Computed values

We ran r²SCAN on K2CrH2O [Immm] and found that its volume per atom is 16.8 Å3/atom.

We ran GGA-PBE on HfTaGaC [P63mc] and found that its theoretical density is 11.99 g cm⁻³, its energy relative to competing phases is -23 meV/atom, its cohesive energy Ec is 6.92 eV per atom and its electronic density of states at the Fermi level N(EF) is 0.26 per eV per atom.

In experiments on BaAg2SnSe4 (I222), the band gap is 1.42 eV (298 K, diffuse reflectance). When BaAg2SnSe4 [I222] is calculated with HSE, the theoretical band-gap energy is 0.87 eV.

We ran r²SCAN on TaNb3Fe2B4 [Amm2] and found that its theoretical band-gap energy is 0.00 eV.

We ran r²SCAN on BaSrFe2O5 [Immm] and found that its formation energy is -2.26 eV per atom.

We ran r²SCAN on CsRuSe2 [Fddd] and found that its formation energy is -0.73 eV per atom.

We ran HSE on InTa3O9 [C2] and found that its formation energy is -2.66 eV per atom.

We ran GGA-PBE on La4Os3 [I-43d] and found that its formation energy is 0.16 eV per atom.

When Ni3Rh5Pt [Imm2] is calculated with GGA-PBEsol, the theoretical density is 12.85 g cm⁻³ and the electronic density of states at the Fermi level N(EF) is 1.80 per eV per atom.

We ran r²SCAN on Mg2Au4ZnPb [P63/mmc] and found that its formation energy is -0.35 eV per atom.

We ran r²SCAN on K2Eu(CO3)2 [R-3m] and found that its volume per atom is 14.8 Å3/atom.

We ran PBEsol+DMFT at 600 K with a fixed double counting on ordered Zr0.5Ti0.5FeSb [P-4m2] (double counting: fixed, kelvin: 600) and found that its minimum of the magnetic-ion character at the VBM and at the CBM (DMFT, 0 if gapless or if the gap is set by a wide band) is 0.0 %.

When BaPd4PtAs3 [Cmcm] is calculated with r²SCAN, the theoretical density is 9.54 g cm⁻³, the cohesive energy Ec is 4.30 eV per atom and the electronic density of states at the Fermi level N(EF) is 0.346 per eV per atom.

When Fr2CsScCl6 [P21/c] is calculated with r2SCAN+rVV10, the volume per atom is 36.0 Å3/atom.

We ran PBE+U on Cr2VWO8 [Immm] and found that its theoretical band-gap energy is 0.46 eV.

When WMnB [Pnma] is calculated with r²SCAN, the B0 is 309 GPa.